{"compound": "TiIr", "space_group": "P4/mmm", "method": "HSE", "cell volume per atom [Å^3/atom]": 14.7, "lab value": "volume = 15.21 Å³/atom (diffraction)"}
{"compound": "thortveitite-type Zn2V2O7", "system": "biaxially strained by -1.5% in the (001) plane", "method": "HSE", "cell volume per atom [Å^3/atom]": 12.4, "lab value": "unstrained Zn2V2O7 (C2/m): volume = 12.71 Å³/atom (diffraction)"}
{"compound": "tetragonal Sr2TaNbN2O4", "space_group": "No. 103", "method": "HSE", "cell volume per atom [Å^3/atom]": 13.3}
{"compound": "tetragonal MnFe2Ni", "space_group": "No. 123", "method": "MACE-MPA-0 (machine-learned potential)", "cell volume per atom [Å^3/atom]": 11.2}
{"compound": "tetragonal RhPt5Ag4", "space_group": "No. 123", "method": "MACE-MPA-0 (machine-learned potential)", "cell volume per atom [Å^3/atom]": 16.2}
{"compound": "Nb5Si3", "space_group": "I4/mcm", "system": "at 4 GPa", "method": "MACE-MPA-0 (machine-learned potential)", "cell volume per atom [Å^3/atom]": 15.9, "lab value": "Nb5Si3 (I4/mcm) at ambient pressure: volume = 15.91 Å³/atom (diffraction)"}
{"compound": "Hf2ZrTiO8", "space_group": "Pmm2", "method": "GGA-PBEsol", "cell volume per atom [Å^3/atom]": 19.6}
{"compound": "LaNiAs", "space_group": "P63/mmc", "method": "r²SCAN", "cell volume per atom [Å^3/atom]": 20.5}